Calculated properties

Compound & Symmetry & Method & Volume [Å³/atom] & experimental value \\
\hline
ThYCCl₂ & P3m1 & r2SCAN+rVV10 & 22.9 & - \\
ThOs2Al & R-3m & r²SCAN & 18.3 & - \\
delta-Sb₂Te & - & r²SCAN & 33.0 & - \\
HgLi₂SiTe₄ & I4̄2m & r²SCAN & 30.6 & - \\
CdSiO₃ & R3̄ & HSE06 & 10.3 & CdSiO3 (P21/c): volume 12.62 Å³/atom (293 K, diffraction) \\
Hg₃O & C2/c & rev-vdW-DF2 & 24.7 & - \\
Li2MgGeSe4 & I-4 & r²SCAN & 24.4 & - \\
Ag₃SeI & Cc & GGA-PBE & 25.7 & - \\
Sr₂BH₄I₃ & P3m1 & r²SCAN & 26.2 & - \\
K2ZnTiSe4 & P21 & r2SCAN+rVV10 & 29.3 & - \\
Ga₂Mg₂La & I4/mmm & r²SCAN & 22.9 & - \\
LuOI & P4/nmm & r2SCAN+rVV10 & 22.5 & volume 22.80 Å³/atom (293 K, diffraction) \\